InGa$_2$AlSe$_6$ in Cm, #8 was studied in DFT (PBE), where its V/N equals 26.3 Å³/atom.
Li$_8$SiGeO$_8$ in Amm2, #38 was studied in DFT (PBEsol), where its a equals 5.962 angstrom, its b-axis length equals 7.668 angstrom, its c lattice constant equals 7.309 angstrom, its density equals 2.825 g/cm^3, its average nearest-neighbor distance equals 1.808 angstrom and its shortest Si–X distance (X in the first shell) equals 1.650 angstrom.
Within DFT (PBEsol), YGaAl$_2$N$_4$ in P3m1, #156 is found to have an electron band mass of 0.23 m₀.
SrPbHf$_2$O$_6$ in Pmm2, #25 was studied in DFT (PBE) (remark: doubtful), where its electron band mass equals 1.06 m₀.
Within HSE06@PBE, Al$_6$P$_3$As$_2$Sb in C2, #5 (sheared by +1.2% between the [010] and [001] axes) is found to have a computed E$_g$ of 1.58 eV.
Pt$_2$MnGa in Fm$\bar{3}$m, #225 was studied in SevenNet-0 (machine-learned potential), where its V/N equals 15.1 Å³/atom.
Within vdW-DF2, MnBr$_2$ in P$\bar{3}$m1, #164 (remark: not the ground state) is found to have a V/N of 29.0 Å³/atom.
Experimentally, unstrained InGaO3 (P63/mmc) has a volume of 11.42 Å³/atom (diffraction). InGaO$_3$ in Cm, #8 (uniaxial [010] strain of -2%) was studied in PET-MAD-S 1.6 (machine-learned potential), where its V/N equals 11.8 Å³/atom.
Ba2CrSi2O8 in P4bm was studied in DFT (PBE), where its density equals 4.360 g/cm^3, its average nearest-neighbor distance equals 1.797 angstrom, its a equals 8.550 angstrom, its c lattice constant equals 5.322 angstrom and its Cr-site bond distance averaged over the first neighbor shell equals 1.666 angstrom.
Within Stillinger-Weber (force field), Hg$_5$Se$_4$Te in I$\bar{4}$m2, #119 (uniaxial [001] strain of -2%) is found to have a V/N of 29.1 Å³/atom.
Experimentally, unstrained CsCl (Pm-3m) has a density of 3.9887 g/cm³ (273 K). CsCl in Pm$\bar{3}$m, #221 ((110) plane strained biaxially by -1.5%) was studied in DFT (LDA), where its density equals 4.539 g/cm^3, its average nearest-neighbor distance equals 3.391 angstrom, its shortest Cs–X distance (X in the first shell) equals 3.391 angstrom, its distance from Cs to its farthest first-shell neighbor equals 3.450 angstrom and its ε$_⊥$ (normal to the (110) plane) equals 1.062 %.
EuCd2Sb2 in P-3m1 (at 6 GPa) was studied in LDA+U (remark: doubtful), where its density of states within about 0.2 eV of the Fermi energy equals 0.050 states/eV per atom and its DOS spin polarization near E$_F$ equals 47.92 %.
TaNbVN$_3$ in P$\bar{6}$, #174 ((0001) plane strained biaxially by -3%) was studied in DFT (PBE), where its V/N equals 10.3 Å³/atom.
Ga3Te2S in P-3m1 was studied in DFT (PBEsol), where its formation energy per atom equals -0.25 eV atom⁻¹.
In$_3$Ga$_2$ in C2/m, #12 was studied in DFT (PBE), where its density of states within about 0.2 eV of the Fermi energy equals 0.408 states/eV per atom.
Within PET-OMAD-S (machine-learned potential), Ni$_4$SiGe$_3$ in Pm, #6 ((001) plane strained biaxially by -1%) is found to have an E(ε) − E(0) of 1.834 meV per atom and a mean in-plane stress σ$_∥$ (positive = tensile) of -2.297 GPa.
Within DFT (PBEsol), LiPF$_6$ in R$\bar{3}$, #148 is found to have a lowest zone-center optical phonon frequency (negative if imaginary) of 82.44 cm-1, an ε$_∞$ (isotropic average) of 1.923, a long-wavelength refractive index n$_∞$ averaged over polarisation directions of 1.387 and a linear birefringence (e-ray index minus o-ray index) of 0.001.
KScHf$_2$O$_6$ in P4/mmm, #123 was studied in DFT (PBE), where its computed smallest direct gap equals 2.148 eV.
Experiment gives MnS2 (Pa-3) a formation enthalpy of -223.9 kJ/mol, or -0.7735 eV/atom (298 K). Within DFT (PBE), MnS2 in Fd-3m is found to have a formation energy per atom of -0.57 eV atom⁻¹.
ReSeTe in P$\bar{6}$m2, #187 was studied in DFT (PBEsol), where its density of states within about 0.2 eV of the Fermi energy equals 0.963 states/eV per atom.
Within AM05, a 2D slab of VReS4 is found to have a computed E$_g$ of 1.31 eV.
Within DFT (r2SCAN), La$_2$HfN$_2$Te$_2$ in P$\bar{6}$m2, #187 is found to have a formation energy per atom of -1.21 eV atom⁻¹.
Within PET-OMAD-S+D3(BJ) (machine-learned potential), BiSbTe$_3$ in R$\bar{3}$m, #166 (+3% axial strain along [1$\bar{1}$00] at fixed cross-section) is found to have an E(ε) − E(0) of 5.496 meV per atom and a uniaxial tensile stress (negative in compression) of 1.837 GPa.
Within PET-OMAD-S (machine-learned potential), MoSi2-type OsAl$_2$ ((001) plane strained biaxially by +0.8%) is found to have an E(ε) − E(0) of 1.783 meV per atom and a mean in-plane stress σ$_∥$ (positive = tensile) of 2.575 GPa.